DFT results

KCa(CO3)F (P-6m2)
functional: DD-r2SCANH
DD-r²SCANH direct–fundamental gap difference Eg,dir − Eg: 0.00 eV

osmium diboride (OsB2) (P63/mmc)
functional: isotropic Eliashberg theory in PBEsol
superconducting transition temperature from isotropic Eliashberg theory: 4.7 K
measured: OsB2 (Pmmn): superconducting temperature 2.1 K (by heat capacity, on a single crystal)

Cd2NbS2 (R3m)
functional: r2SCAN+rVV10, for the best-conducting or the mean polarisation
lowest plasmon energy for the electric field along the most conductive direction or averaged over directions: 17.62 eV

strontium platinum hydride (Sr2PtH4) (I4/mmm)
functional: phonons alone in PBEsol, at 300 K
electron mean free path at 300 K: 9.4 nm

LiBeB4N5 (Pbcm)
functional: HSE
theoretical minimum direct band gap: 5.20 eV

bismuth trisulfide (Bi2S3) (R-3m), temperature: 300, bands: hse06, carriers: electrons, doping: 19
functional: r2SCAN's bands fitted to HSE06's (with spin-orbit coupling)
SOC-included HSE06 gap of the input bands: 0.67 eV

intermetallic ZrTi3Hg5 (I4mm)
functional: GGA-PBEsol
formation energy per atom: -0.15 eV/atom

actinium tantalum oxide (AcTaO4) (C2/c)
functional: r²SCAN
V/N: 15.1 A^3/atom

potassium strontium palladium hydride (KSrPd2H4) (P4/mmm)
functional: linear response in PBEsol
λ: 0.30

dichromium trisulfide (Cr2S3) (R-3c)
functional: r²SCAN
maximum local magnetic moment: 2.79 Bohr magnetons
magnetization: 0.82 T
min(E_non-FM) − EFM: 24.4 meV per magnetic atom
measured: Cr2S3 (β, R-3): ordered moment 1.36 μB (for Cr, 4.2 K, Cr II site)

CaMg4Sb2Te2 (P-3m1)
functional: optB86b-vdW
density: 4.26 g/cc

bismuth tin sulfide (Bi4SnS7) (P-3m1)
functional: HSE
theoretical minimum direct band gap: 1.09 eV